Sn₃In₁₂Zr₅ (space group I4/m, #87) / r2SCAN / magnetic moment per atom 0.0 μB per atom
CdMgSi₂As₄ (space group I-4, #82) / HSE06 / computed Eg 1.9 eV
Al2TaVN4 (space group Pmmn) / r2SCAN / ΔEf -1.4 eV per atom
Y2NiSi3 (space group P6/mmm) / r2SCAN / magnetic moment per atom 0.0 μB per atom
TiTaC2 (space group R-3m) / r2SCAN / ΔEf -0.9 eV per atom
chalcopyrite GaCuSe₂ (space group I-42d, #122) / r2SCAN / cell volume per atom 22 Å³ per atom [experiment: volume = 21.76 Å³/atom (293 K, diffraction)]
Au₄Ba₂K (space group I-42d, #122) / r2SCAN / magnetic moment per atom 0.0 μB per atom
K₄SiSe₂S₂ (space group P2₁2₁2, #18) / r2SCAN+rVV10 / ΔEf -1.3 eV per atom
Gd₂Si₂O₇ (space group P2₁/c, #14) / r2SCAN / shear modulus μ 54 GPa / elastic modulus (E) 139 GPa
Ag₂₄TaO₃₂P₇ (space group I23, #197) / r2SCANh / ρ_calc 6.59 g/cm^3 / energy relative to the most stable decomposition products 21 meV/atom
AlIn₆As₇ (space group R3, #146), (21-34) surface / r2SCAN+rVV10 / γ_surf 0.7 J m⁻²
SnMgCa₃Te₅ (space group P3m1, #156), Hᵢ / the study of a defect (r2SCAN+rVV10, against HSE06's band edges) / formation energy of the defect with the Fermi level at mid-gap, under growth conditions that favour it 1.49 eV